First-principles data

Calculations on strontium difluoride [P4_2/mnm] with GGA-PBEsol yield a directionally averaged lattice thermal conductivity κ_L at 300 K of 3.719 W m⁻¹ K⁻¹, a κ_L (⊥ c, 300 K) of 3.314 W m⁻¹ K⁻¹, a lattice thermal conductivity in the c direction at 300 K of 4.529 W m⁻¹ K⁻¹ and a lattice thermal conductivity (κ_xx + κ_yy + κ_zz)/3 at 300 K with one isotope per element of 3.721 W m⁻¹ K⁻¹. When SrF2 (Fm-3m) is measured, the thermal conductivity is 0.1 W/(cm K), or 10 W/(m K) and the thermal conductivity is 10.5 W/(m K) (260 K). When SrF2 (cubic, Fm-3m) is measured, the thermal conductivity is 8.3 W/(m K) (single crystal, 300 K).
Calculations on CdZn2SSe2 [Imm2] with r²SCAN yield a directionally averaged lattice thermal conductivity κ_L at 300 K of 9.146 W m⁻¹ K⁻¹ and a lattice thermal conductivity (κ_xx + κ_yy + κ_zz)/3 at 300 K with one isotope per element of 9.449 W m⁻¹ K⁻¹.
With PET-OMAD-S (machine-learned potential), we obtain for alpha-B [R-3m] a directionally averaged lattice thermal conductivity κ_L at 300 K of 120.2 W m⁻¹ K⁻¹, a κ_L (⊥ c, 300 K) of 105.3 W m⁻¹ K⁻¹, a lattice thermal conductivity in the c direction at 300 K of 150.0 W m⁻¹ K⁻¹ and a lattice thermal conductivity (κ_xx + κ_yy + κ_zz)/3 at 300 K with one isotope per element of 146.7 W m⁻¹ K⁻¹. Experimentally, B (phase not stated) has a thermal conductivity of 27 W/(m K) (near room temperature). Experimentally, B (rhombohedral, R-3m) has a thermal conductivity of 27 W/(m K) (298 K). Experimentally, B (β-B, R-3m) has a thermal conductivity of 27 W/(m K).
With GGA-PBEsol, we obtain for MgHgTe2 [P-4m2] (remark: doubtful: two programs disagree under PBEsol) a directionally averaged lattice thermal conductivity κ_L at 300 K of 1.592 W m⁻¹ K⁻¹ and a lattice thermal conductivity (κ_xx + κ_yy + κ_zz)/3 at 300 K with one isotope per element of 1.605 W m⁻¹ K⁻¹.
With PET-OMat-S+D3(BJ) (machine-learned potential), we obtain for 2H-tungsten disulphide (2 GPa) a directionally averaged lattice thermal conductivity κ_L at 300 K of 129.7 W m⁻¹ K⁻¹, a κ_L (⊥ c, 300 K) of 191.6 W m⁻¹ K⁻¹, a lattice thermal conductivity in the c direction at 300 K of 5.891 W m⁻¹ K⁻¹ and a lattice thermal conductivity (κ_xx + κ_yy + κ_zz)/3 at 300 K with one isotope per element of 182.8 W m⁻¹ K⁻¹. When WS2 (P63/mmc) at ambient pressure is measured, the thermal conductivity is 53 W/(m K) (bilayer), the thermal conductivity is 124 W/(m K) (in the basal plane, 295 K) and the thermal conductivity is 1.7 W/(m K) (along c, 295 K).
With PET-MAD-S 1.6 (machine-learned potential), we obtain for MgZnTe2 [P-4m2] (uniaxial strain ∥ [001]: +2.4%) a directionally averaged lattice thermal conductivity κ_L at 300 K of 15.19 W m⁻¹ K⁻¹, a κ_L (⊥ c, 300 K) of 15.81 W m⁻¹ K⁻¹, a lattice thermal conductivity in the c direction at 300 K of 13.97 W m⁻¹ K⁻¹ and a lattice thermal conductivity (κ_xx + κ_yy + κ_zz)/3 at 300 K with one isotope per element of 15.93 W m⁻¹ K⁻¹.
Calculations on Ca2SSe [R-3m] (+1.5% biaxial strain parallel to (0001)) with PET-OMAD-S (machine-learned potential) yield a directionally averaged lattice thermal conductivity κ_L at 300 K of 7.696 W m⁻¹ K⁻¹, a κ_L (⊥ c, 300 K) of 7.529 W m⁻¹ K⁻¹, a lattice thermal conductivity in the c direction at 300 K of 8.029 W m⁻¹ K⁻¹ and a lattice thermal conductivity (κ_xx + κ_yy + κ_zz)/3 at 300 K with one isotope per element of 8.028 W m⁻¹ K⁻¹.
Calculations on Ge3Si [P-4m2] (4 GPa) with PET-OMat-S (machine-learned potential) yield a directionally averaged lattice thermal conductivity κ_L at 300 K of 52.32 W m⁻¹ K⁻¹, a κ_L (⊥ c, 300 K) of 53.95 W m⁻¹ K⁻¹, a lattice thermal conductivity in the c direction at 300 K of 49.07 W m⁻¹ K⁻¹ and a lattice thermal conductivity (κ_xx + κ_yy + κ_zz)/3 at 300 K with one isotope per element of 59.09 W m⁻¹ K⁻¹.
Calculations on AlSb [F-43m] (at 1 GPa) with r²SCAN yield a directionally averaged lattice thermal conductivity κ_L at 300 K of 59.56 W m⁻¹ K⁻¹ and a lattice thermal conductivity (κ_xx + κ_yy + κ_zz)/3 at 300 K with one isotope per element of 61.96 W m⁻¹ K⁻¹. In experiments on AlSb (zincblende, F-43m) at ambient pressure, the thermal conductivity is 0.56 W/(cm K) (polycrystal, 300 K, large grain).
Calculations on zinc-blende BeSe [F-43m] with GGA-PBEsol yield a directionally averaged lattice thermal conductivity κ_L at 300 K of 109.7 W m⁻¹ K⁻¹ and a lattice thermal conductivity (κ_xx + κ_yy + κ_zz)/3 at 300 K with one isotope per element of 264.6 W m⁻¹ K⁻¹.
With r²SCAN, we obtain for GeSiC2 [R3m] (10 GPa) (remark: doubtful: two programs disagree under PBEsol) a directionally averaged lattice thermal conductivity κ_L at 300 K of 238.2 W m⁻¹ K⁻¹, a κ_L (⊥ c, 300 K) of 272.3 W m⁻¹ K⁻¹ and a lattice thermal conductivity (κ_xx + κ_yy + κ_zz)/3 at 300 K with one isotope per element of 322.4 W m⁻¹ K⁻¹.
With PET-MAD-S 1.6 (machine-learned potential), we obtain for CdRh2O4 [Fd-3m] a directionally averaged lattice thermal conductivity κ_L at 300 K of 14.73 W m⁻¹ K⁻¹ and a lattice thermal conductivity (κ_xx + κ_yy + κ_zz)/3 at 300 K with one isotope per element of 14.86 W m⁻¹ K⁻¹.
With GGA-PBEsol, we obtain for GaAl3N4 [C2/m] (-3% biaxial strain in the (001) plane) (remark: doubtful: two programs disagree under PBEsol) a directionally averaged lattice thermal conductivity κ_L at 300 K of 31.22 W m⁻¹ K⁻¹.
With PET-OMAD-S (machine-learned potential), we obtain for InGaAl3N5 [R3m] (-1.5% biaxial strain parallel to (0001)) a directionally averaged lattice thermal conductivity κ_L at 300 K of 83.52 W m⁻¹ K⁻¹, a κ_L (⊥ c, 300 K) of 108.9 W m⁻¹ K⁻¹ and a lattice thermal conductivity (κ_xx + κ_yy + κ_zz)/3 at 300 K with one isotope per element of 85.96 W m⁻¹ K⁻¹.
With r²SCAN, we obtain for Hg4CdS5 [R3m] (remark: doubtful) a directionally averaged lattice thermal conductivity κ_L at 300 K of 0.837 W m⁻¹ K⁻¹, a lattice thermal conductivity in the c direction at 300 K of 0.569 W m⁻¹ K⁻¹ and a lattice thermal conductivity (κ_xx + κ_yy + κ_zz)/3 at 300 K with one isotope per element of 0.841 W m⁻¹ K⁻¹.
Calculations on Zn4SSe3 [P-43m] (6 GPa) with PET-MAD-S 1.6+D3(BJ) (machine-learned potential) yield a directionally averaged lattice thermal conductivity κ_L at 300 K of 18.95 W m⁻¹ K⁻¹ and a lattice thermal conductivity (κ_xx + κ_yy + κ_zz)/3 at 300 K with one isotope per element of 20.00 W m⁻¹ K⁻¹.
Calculations on calcium difluoride [Fm-3m] (uniaxial strain ∥ [111]: -2.25%) with PET-OMAD-S (machine-learned potential) yield a directionally averaged lattice thermal conductivity κ_L at 300 K of 9.333 W m⁻¹ K⁻¹, a κ_L (⊥ c, 300 K) of 8.534 W m⁻¹ K⁻¹, a lattice thermal conductivity in the c direction at 300 K of 10.93 W m⁻¹ K⁻¹ and a lattice thermal conductivity (κ_xx + κ_yy + κ_zz)/3 at 300 K with one isotope per element of 9.380 W m⁻¹ K⁻¹. When unstrained CaF2 (Fm-3m) is measured, the thermal conductivity is 10 W/(m K) (295 K) and the thermal conductivity is 9.7 W/(m K) (295 K, two-strip method). When unstrained CaF2 (fluorite, Fm-3m) is measured, the thermal conductivity is 9.5 W/(m K) (298 K, natural).
With r²SCAN, we obtain for LiMgTeI [R3m] a directionally averaged lattice thermal conductivity κ_L at 300 K of 3.924 W m⁻¹ K⁻¹, a κ_L (⊥ c, 300 K) of 4.398 W m⁻¹ K⁻¹, a lattice thermal conductivity in the c direction at 300 K of 2.975 W m⁻¹ K⁻¹ and a lattice thermal conductivity (κ_xx + κ_yy + κ_zz)/3 at 300 K with one isotope per element of 3.979 W m⁻¹ K⁻¹.
Calculations on CdZnTe2 [P3m1] with PET-OMAD-S (machine-learned potential) yield a directionally averaged lattice thermal conductivity κ_L at 300 K of 3.510 W m⁻¹ K⁻¹, a κ_L (⊥ c, 300 K) of 3.635 W m⁻¹ K⁻¹, a lattice thermal conductivity in the c direction at 300 K of 3.259 W m⁻¹ K⁻¹ and a lattice thermal conductivity (κ_xx + κ_yy + κ_zz)/3 at 300 K with one isotope per element of 3.582 W m⁻¹ K⁻¹. Measurements on Cd0.5Zn0.5Te (alloy, F-43m) find a thermal conductivity of 2.473 W/(m K) (295 K, photopyroelectric diffusivity and effusivity).
With r²SCAN, we obtain for Al4Sb3As [P-43m] a directionally averaged lattice thermal conductivity κ_L at 300 K of 45.04 W m⁻¹ K⁻¹ and a lattice thermal conductivity (κ_xx + κ_yy + κ_zz)/3 at 300 K with one isotope per element of 46.47 W m⁻¹ K⁻¹.
With r²SCAN, we obtain for NaGeAs [R3m] a directionally averaged lattice thermal conductivity κ_L at 300 K of 5.215 W m⁻¹ K⁻¹, a κ_L (⊥ c, 300 K) of 6.835 W m⁻¹ K⁻¹ and a lattice thermal conductivity (κ_xx + κ_yy + κ_zz)/3 at 300 K with one isotope per element of 5.341 W m⁻¹ K⁻¹.
With PET-OMat-S (machine-learned potential), we obtain for GeSi5 [I-4m2] (uniaxial strain ∥ [110]: -3%) a directionally averaged lattice thermal conductivity κ_L at 300 K of 57.56 W m⁻¹ K⁻¹, a κ_L (⊥ c, 300 K) of 63.69 W m⁻¹ K⁻¹ and a lattice thermal conductivity (κ_xx + κ_yy + κ_zz)/3 at 300 K with one isotope per element of 63.52 W m⁻¹ K⁻¹.
With PET-OMAD-S (machine-learned potential), we obtain for Al6P5As [C222] (at 2 GPa) a directionally averaged lattice thermal conductivity κ_L at 300 K of 37.97 W m⁻¹ K⁻¹ and a lattice thermal conductivity (κ_xx + κ_yy + κ_zz)/3 at 300 K with one isotope per element of 37.97 W m⁻¹ K⁻¹.
With PET-OMat-S+D3(BJ) (machine-learned potential), we obtain for BaMg2N2 [P-3m1] (12 GPa) a directionally averaged lattice thermal conductivity κ_L at 300 K of 9.631 W m⁻¹ K⁻¹, a κ_L (⊥ c, 300 K) of 10.98 W m⁻¹ K⁻¹, a lattice thermal conductivity in the c direction at 300 K of 6.939 W m⁻¹ K⁻¹ and a lattice thermal conductivity (κ_xx + κ_yy + κ_zz)/3 at 300 K with one isotope per element of 9.843 W m⁻¹ K⁻¹.
With r²SCAN, we obtain for In3GaN4 [P-43m] a directionally averaged lattice thermal conductivity κ_L at 300 K of 74.83 W m⁻¹ K⁻¹ and a lattice thermal conductivity (κ_xx + κ_yy + κ_zz)/3 at 300 K with one isotope per element of 76.38 W m⁻¹ K⁻¹.
With r²SCAN, we obtain for Ga6AlBi7 [R3m] (remark: doubtful; metallic, and in good metals electrons carry most of the heat; the lattice part leaves out scattering by electrons, so may be too high) a directionally averaged lattice thermal conductivity κ_L at 300 K of 15.51 W m⁻¹ K⁻¹, a κ_L (⊥ c, 300 K) of 16.48 W m⁻¹ K⁻¹ and a lattice thermal conductivity (κ_xx + κ_yy + κ_zz)/3 at 300 K with one isotope per element of 15.61 W m⁻¹ K⁻¹.
With r²SCAN, we obtain for KNaBaSn [F-43m] a directionally averaged lattice thermal conductivity κ_L at 300 K of 0.837 W m⁻¹ K⁻¹ and a lattice thermal conductivity (κ_xx + κ_yy + κ_zz)/3 at 300 K with one isotope per element of 0.840 W m⁻¹ K⁻¹.
With rVV10, we obtain for 2H-SnS2 [P-3m1] (remark: doubtful: two programs disagree under rVV10) a directionally averaged lattice thermal conductivity κ_L at 300 K of 7.453 W m⁻¹ K⁻¹, a κ_L (⊥ c, 300 K) of 10.20 W m⁻¹ K⁻¹, a lattice thermal conductivity in the c direction at 300 K of 1.964 W m⁻¹ K⁻¹ and a lattice thermal conductivity (κ_xx + κ_yy + κ_zz)/3 at 300 K with one isotope per element of 7.573 W m⁻¹ K⁻¹. As measured, SnS2 (P-3m1) has a thermal conductivity of 3.45 W/(m K) (nanostructure, 16 nm, in the basal plane, 295 K, microfabricated thermoelectric measurement platform).
With PET-OMat-S (machine-learned potential), we obtain for Al3As2Sb [Imm2] (+1.5% biaxial strain parallel to (010)) a directionally averaged lattice thermal conductivity κ_L at 300 K of 33.57 W m⁻¹ K⁻¹ and a lattice thermal conductivity (κ_xx + κ_yy + κ_zz)/3 at 300 K with one isotope per element of 34.12 W m⁻¹ K⁻¹.
With PET-MAD-S 1.6 (machine-learned potential), we obtain for defect chalcopyrite cadmium indium telluride (3 GPa) a directionally averaged lattice thermal conductivity κ_L at 300 K of 2.654 W m⁻¹ K⁻¹, a κ_L (⊥ c, 300 K) of 2.688 W m⁻¹ K⁻¹, a lattice thermal conductivity in the c direction at 300 K of 2.588 W m⁻¹ K⁻¹ and a lattice thermal conductivity (κ_xx + κ_yy + κ_zz)/3 at 300 K with one isotope per element of 2.687 W m⁻¹ K⁻¹. Experiment gives CdIn2Te4 (I-4) at ambient pressure a thermal conductivity of 1.2 W/(m K) (300 K).
Calculations on CaIn2P2 [R-3m] with PET-OMat-S+D3(BJ) (machine-learned potential) yield a directionally averaged lattice thermal conductivity κ_L at 300 K of 7.776 W m⁻¹ K⁻¹, a κ_L (⊥ c, 300 K) of 8.090 W m⁻¹ K⁻¹, a lattice thermal conductivity in the c direction at 300 K of 7.148 W m⁻¹ K⁻¹ and a lattice thermal conductivity (κ_xx + κ_yy + κ_zz)/3 at 300 K with one isotope per element of 7.801 W m⁻¹ K⁻¹.
With GGA-PBEsol, we obtain for magnesite (magnesium carbonate) [R-3c] (-1.5% biaxial strain parallel to (0001)) (remark: doubtful: differences from other cells or methods may come from unequal k-meshes, smearings or other settings) a directionally averaged lattice thermal conductivity κ_L at 300 K of 16.99 W m⁻¹ K⁻¹, a κ_L (⊥ c, 300 K) of 16.94 W m⁻¹ K⁻¹, a lattice thermal conductivity in the c direction at 300 K of 17.09 W m⁻¹ K⁻¹ and a lattice thermal conductivity (κ_xx + κ_yy + κ_zz)/3 at 300 K with one isotope per element of 17.27 W m⁻¹ K⁻¹. When unstrained MgCO3 (R-3c) is measured, the thermal conductivity is 7.32 W/(m K) (polycrystal, 99% dense, 308 K, steady state). When unstrained MgCO3 (magnesite, R-3c) is measured, the thermal conductivity is 5.83 W/(m K) (polycrystal, 298 K) and the thermal conductivity is 5.83 W/(m K) (polycrystal, 298 K, average over crystal orientations).